Simulation summary

1. GaAl3InBAs6 in Cm: HSE06 effective mass of electrons 0.15 mₑ
2. NaMgAuF6 in No. 149: HSE06 (remark: doubtful: a missing or small moment may come from starting with too little spin, or none) density of states within about 0.2 eV of the Fermi energy 1.044 states/eV per atom
3. SrCuBi in No. 109: PBEsol (remark: without LO-TO splitting) top zone-centre optical mode 172 cm⁻¹
4. Y4AuZn in P4/mmm: WC formation energy -0.37 eV/atom
5. Pb2AlTaO6 in Fm-3m, -1% biaxial strain in the (001) plane: PBEsol E_strained − E_unstrained 2.598 meV/atom, mean in-plane normal stress in the tension-positive convention -3.283 GPa
6. FePt4 in No. 12: r2SCAN total magnetic moment per atom 0.81 μ_B/atom
7. PbTiF6 in Fm-3m: HSEsol effective mass of electrons 3.24 mₑ
8. Hf4NbVC6 in C2/m: HSE06 calculated energy band gap 0.00 eV
9. Ti4TaAg3 in P4/mmm: HSE06 (remark: without LO-TO splitting) top zone-centre optical mode 246 cm⁻¹
10. MgYNi2Ga2 in P-3m1: rev-vdW-DF2 volume per atom 16.5 Å^3/atom
11. Ag2Au2SnSb in No. 99: HSE06 formation energy -0.05 eV/atom
12. beta-CoGa: N12-SX calculated energy band gap 0.00 eV
13. In4AlN2Sb3 in No. 160: SevenNet-l3i5 (machine-learned potential) volume per atom 25.9 Å^3/atom
14. Ti3Ir2NiGa2Al in No. 38: SOGGA11 formation energy -0.79 eV/atom
15. InAlN2 in No. 156: r2SCAN lattice constant a 3.309 Å, lattice parameter c 5.456 Å, density 5.450 g/cm^3, average nearest-neighbor distance ⟨dNN⟩ 1.951 Å, shortest center-to-vertex distance in the In coordination polyhedron 2.098 Å, longest In bond length in the first coordination shell 2.184 Å
16. Cs2NaZnF6 in No. 225, at p = 4 GPa: HSE06 (remark: doubtful: the average over energy may be far from the value at the Fermi level itself, and can even change the other way) density of states within about 0.2 eV of the Fermi energy 0.822 states/eV per atom
17. HfO2 in P42/nmc, +3% uniaxial strain along [001]: r2SCAN volume per atom 11.2 Å^3/atom; vs measured: unstrained HfO2 (P21/c): volume = 11.53 Å³/atom (diffraction)
18. MgCdZn3O5 in No. 44: r2SCAN volume per atom 12.6 Å^3/atom
19. CaSnF6 in No. 149, at p = 16 GPa: PBEsol volume per atom 11.9 Å^3/atom
20. HHgCl3 in P-1: rVV10 (remark: without LO-TO splitting) top zone-centre optical mode 2551 cm⁻¹
21. Zr4Ta4Se3S in No. 107: rev-vdW-DF2 (remark: doubtful: it includes the strain energy of another functional's geometry) formation energy -0.89 eV/atom
22. BeZn3O4 in No. 121, at p = 7.5 GPa: TASK calculated smallest direct gap 3.064 eV
23. Ti2NP in No. 194: HSE06 (remark: without LO-TO splitting) top zone-centre optical mode 555 cm⁻¹
24. RbLiSe in No. 187: PBEsol formation energy -1.13 eV/atom
25. HfTi2AlC4 in No. 47: r2SCAN electrical resistivity at 300 K 23.7 uOhm cm
26. Cu2InAlTeSe3 in No. 1: r2SCAN volume per atom 24.4 Å^3/atom
27. L12 Ni3Ge in Pm-3m: PBEsol+DMFT long-time d-shell moment in the paramagnet (maximum over sites) 0.082 μB, largest instantaneous d-shell moment m_inst 1.005 μB, m*/m_band 1.562
28. VRh in P2/m: WC density of states within about 0.2 eV of the Fermi energy 0.750 states/eV per atom
29. La2RhNiB2N2 in No. 115: PBEsol lowest zone-center optical phonon frequency (negative if imaginary) 113.9 cm⁻¹, ρph(300 K) in the ab plane 21.13 uOhm cm, c-axis resistivity due to electron-phonon scattering at 300 K 15.62 uOhm cm, electron-phonon interaction constant lambda 0.336, 300 K electron mean free path 9.373 nm
30. Pd7Sb in No. 225: MACE-MPA-0 (machine-learned potential) lowest zone-center optical phonon frequency (negative if imaginary) 34.96 cm⁻¹
31. Mg2YPd3 in No. 123: PET-MAD-S 1.6 (machine-learned potential) lowest zone-center optical phonon frequency (negative if imaginary) 73.88 cm⁻¹
32. ScInPbBr6 in P312: PET-OMat-S (machine-learned potential) K0 13 GPa